trigonal Si5C (space group P3m1), +1.6% biaxial strain in the (0001) plane / DFT-r2SCAN / a: 3.655 angstrom / lattice parameter c: 8.922 angstrom / D_calc: 2.452 g/cm3 / mean NN distance: 2.144 angstrom / shortest center-to-vertex distance in the Si coordination polyhedron: 1.913 angstrom / longest center-to-vertex distance in the Si coordination polyhedron: 2.342 angstrom
β1-Mg3Nd / DFT-PBEsol / a: 7.374 angstrom / D_calc: 3.598 g/cm3 / mean NN distance: 3.193 angstrom; vs measured: a = 7.397 Å (BiF3 type)
rhombohedral GeBi2Se4 (space group R-3m), at 1.5 GPa / r2SCAN+rVV10 / a: 4.060 angstrom / lattice parameter c: 38.38 angstrom / D_calc: 7.334 g/cm3 / mean NN distance: 2.820 angstrom
rhombohedral In2PbBr6 (space group R3) / DFT-r2SCAN / a: 7.545 angstrom / lattice parameter c: 18.68 angstrom / D_calc: 4.956 g/cm3 / mean NN distance: 2.794 angstrom
MgPb4S4Se (space group C2/m) / DFT-HSE06 / a: 13.78 angstrom / unit-cell parameter b: 4.142 angstrom / lattice parameter c: 10.32 angstrom / D_calc: 6.889 g/cm3 / mean NN distance: 2.759 angstrom / lattice parameter β (conventional cell): 119.8 °
Si7C (space group I-42m), at 5 GPa / DFT-r2SCAN / a: 5.106 angstrom / lattice parameter c: 10.11 angstrom / D_calc: 2.629 g/cm3 / mean NN distance: 2.068 angstrom / shortest center-to-vertex distance in the Si coordination polyhedron: 1.920 angstrom / longest center-to-vertex distance in the Si coordination polyhedron: 2.365 angstrom
tetragonal Ca3AlN3 (space group P4/mmm) / DFT-r2SCAN / a: 3.547 angstrom / lattice parameter c: 9.019 angstrom / D_calc: 2.770 g/cm3 / mean NN distance: 2.092 angstrom / shortest center-to-vertex distance in the N coordination polyhedron: 1.747 angstrom / longest center-to-vertex distance in the N coordination polyhedron: 2.508 angstrom; vs measured: Ca3AlN3 (monoclinic, P21/c): density 2.993 g/cm³ (single crystal, calculated from X-ray cell)
LaTaO4 (space group Cmc21), +2% uniaxial strain along [010] / DFT-r2SCAN / a: 3.948 angstrom / unit-cell parameter b: 15.01 angstrom / lattice parameter c: 5.613 angstrom / D_calc: 7.666 g/cm3 / mean NN distance: 2.029 angstrom / shortest center-to-vertex distance in the La coordination polyhedron: 2.397 angstrom; vs measured: LaTaO4 (Cmc21): a = 3.931, b = 14.793, c = 5.618 Å (diffraction, on the paper's own axes)
orthorhombic LaYRhGe (space group Amm2) / DFT-PBEsol / a: 4.325 angstrom / unit-cell parameter b: 4.312 angstrom / D_calc: 7.276 g/cm3
monoclinic Cs2BaCd2Se4 (space group C2/m) / DFT-r2SCAN / a: 17.44 angstrom / unit-cell parameter b: 4.536 angstrom / lattice parameter c: 8.698 angstrom / D_calc: 4.862 g/cm3 / mean NN distance: 2.946 angstrom / lattice parameter β (conventional cell): 110.4 °
orthorhombic ordered Sc0.25Al0.75N (space group Amm2) / DFT-r2SCAN / a: 3.174 angstrom / unit-cell parameter b: 6.389 angstrom / lattice parameter c: 9.013 angstrom / D_calc: 3.306 g/cm3 / mean NN distance: 1.915 angstrom / shortest center-to-vertex distance in the N coordination polyhedron: 1.871 angstrom
NiAs-type MgSe, +3% biaxial strain in the (0001) plane / DFT-r2SCAN / a: 3.956 angstrom / lattice parameter c: 6.337 angstrom / D_calc: 3.993 g/cm3 / mean NN distance: 2.780 angstrom / shortest center-to-vertex distance in the Mg coordination polyhedron: 2.780 angstrom / longest center-to-vertex distance in the Mg coordination polyhedron: 2.780 angstrom; vs measured: unstrained MgSe (phase not stated): density 4.21 g/cm³